Calculated properties

Task: estimate the WC result for Y2ScAlN4 (R-3m).
Answer: computed band gap 0.25 eV

Task: estimate the MACE-MPA-0 (machine-learned potential) result for TlNaI2 (P4/mmm, No. 123) (lattice parameters set to TlInI2 values).
Answer: lowest optical phonon at the zone centre (negative if imaginary) -46.24 cm⁻¹

Q: What does DFT (PBE) give for ordered Hf0.25Zr0.75O2 (Amm2, No. 38) (biaxially strained by -0.75% in the (001) plane)?
A: The longest distance from Hf to its first shell of neighbours is 2.060 Å and the strain normal to the (001) plane is 0.331 %.

Measurements on unstrained LiCoO2 (rhombohedral layered, R-3m) find a highest zone-centre phonon of 595 cm⁻¹ (Raman spectroscopy).
Task: estimate the DFT-LDA result for HT-LCO (+1.5% strain applied along the [0001] axis) (remark: without LO-TO splitting).
Answer: highest zone-center phonon 600 cm-1

Task: estimate the HSE06@PBE result for ordered In0.75Ga0.25Se0.75S0.25 (P3m1, No. 156) (biaxially strained by -0.75% in the (0001) plane).
Answer: computed band gap 1.27 eV

Task: estimate the DFT (PBEsol) result for Pb2HfTiO6 (P4/mmm).
Answer: computed band gap 2.22 eV

Task: estimate the vdW-DF-cx result for Zn2SeTe (Pmmm).
Answer: volume 20.9 Å³/atom

Task: estimate the DFT-LDA result for Al3P2As (P3m1, No. 156).
Answer: volume 20.9 Å³/atom